Simulation summary

Compound; Symmetry; System; Theory; Remark; Result; lab value
GaBP2; P-4m2; at 15 GPa; SCAN; -; volume 14.0 Å³ per atom; -
InGaSe2; -; two-dimensional (2D) nanosheet, +3% biaxial strain in its plane; HSE06@PBE; -; calculated band gap 1.92 eV; -
InScS3; P63/mmc; -; LDA; -; formation energy -1.22 eV per atom; -
RuSi2; Fm-3m; -; r²SCAN; -; "density of states within about 0.2 eV of the Fermi level 0.692 states/eV per atom; mean Fermi velocity 6.017 10⁵ m/s"; -
Au2WS4; P-42m; -3% uniaxial strain along [110]; PBE0@PBE; -; calculated smallest direct gap 2.318 eV; -
cubic lanthanum aluminum oxide; -; -; LDA; -; energy relative to the I4/mcm structure 3.35 meV/atom; -
A15 Nb3Au; -; on the lattice of Nb3Rh; GGA-PBEsol; -; density of states within about 0.2 eV of the Fermi level 1.361 states/eV per atom; -
ZrGe3O8; Pmmm; -; GGA-PBE; -; formation energy -1.98 eV per atom; -
Y2Sc5InN8; Cmmm; +1.5% shear strain between [010] and [001]; LDA; -; calculated smallest direct gap 0.352 eV; -
TiSi2C2Sn; P3m1; at 8 GPa; GGA-PBE; doubtful; spin polarisation near the Fermi level 26.72 %; -
HfSiN2O; P21; -; GGA-PBE; -; static dielectric constant 7.4; -
BaNiP2O7 (barium nickel diphosphate); P-1; -; PBE+U; -; magnetic moment 0.18 μB per atom; -
GeSc2S4; I-4m2; -; GGA-PBE; doubtful: it includes the strain energy of another functional's geometry; formation energy -1.40 eV per atom; -
ScInN2; R-3m; -; r²SCAN; without LO-TO splitting; highest zone-center phonon 628 cm⁻¹; -
HfNb3Si4; Pm; -; PET-OMat-S (machine-learned potential); -; formation energy -0.64 eV per atom; -
AuInFe4Se8; F-43m; -; GGA-PBEsol; -; magnetic moment 0.28 μB per atom; -
CdZnTe2; P3m1; +1% biaxial strain in the (0001) plane; r²SCAN; -; volume 32.3 Å³ per atom; -
TiZn2; P63/mmc; -; TPSS; -; calculated band gap 0.00 eV; -
hexagonal diamond Sn; P63/mmc; -; PBE+D3(BJ); -; volume 35.3 Å³ per atom; Sn (I41/amd): volume = 27.06 Å³/atom (298 K, diffraction)
Cd2ZnO3; C2/m; -; r²SCAN; -; formation energy -1.08 eV per atom; -
Ga5PAs4; R3m; -; GFN1-xTB (tight binding); without LO-TO splitting; highest zone-center phonon 318 cm⁻¹; -
Ca2FeH6; Fm-3m; -; GGA-PBE; -; "Poisson's ratio (Hill average) 0.204; longitudinal speed of sound in a polycrystal 6.603 km/s; transverse speed of sound in a polycrystal 4.028 km/s; elastic Debye temperature 622.7 K"; -
Zr3Ni5Si8; Pmm2; at 2 GPa; GGA-PBE; -; density of states within about 0.4 eV of the Fermi level 0.489 states/eV per atom; -
Sc2GeSiO7; Cm; -; MACE-MPA-0+D3(BJ) (machine-learned potential); without LO-TO splitting; highest zone-center phonon 1028 cm⁻¹; -
AgCu2Sn; P-6m2; +1.6% biaxial strain in the (0001) plane; GGA-PBEsol; -; volume 17.7 Å³ per atom; -
In2GaPSb2; C2/m; -; PET-MAD-S 1.6 (machine-learned potential); without LO-TO splitting; highest zone-center phonon 465 cm⁻¹; -
rhombohedral KNbO3; R3m; at 4 GPa; SevenNet-0 (machine-learned potential); -; lowest optical phonon at the zone centre (negative if imaginary) 166.4 cm⁻¹; -
La2ScV; Pmm2; -; LDA; -; "lattice constant b 4.996 Å; lattice constant c 5.671 Å; density 6.387 g/cm³; mean distance to the nearest neighbour 3.094 Å"; -
BiSbSeTe2; -; two-dimensional (2D) nanosheet; PET-MAD-S 1.6 (machine-learned potential); -; mean in-plane Young's modulus of the sheet 50.31 N/m; -
Ta3SiGe4; P-43m; -; GGA-PBEsol; -; density of states within about 0.2 eV of the Fermi level 0.669 states/eV per atom; -
WMoO6; Pmma; -2% biaxial strain in the (100) plane; GGA-PBE; doubtful: the gap is so narrow that the bands may be inverted; hole mass (harmonic mean over directions) 1.652 m_e; -
NiCu; Pm-3m; -; GGA-PBE; -; magnetic moment 0.10 μB per atom; -